Computed values

TiMo3N2 (Imm2) by PBE -> V/N 12.0 Å³/atom
cubic KCdF3 (Pm-3m) by SevenNet-0 (machine-learned potential) -> formation energy per atom -2.42 eV per atom
Janus SnSSe (P3m1) by HSE06 -> calculated energy band gap 1.36 eV; vs expt.: SnSSe (alloy, P-3m1): band gap = 1.59 eV (nanostructure, diffuse reflectance)
In2GaPAs2 (P3m1) by PET-OMat-S (machine-learned potential) -> formation energy per atom -0.26 eV per atom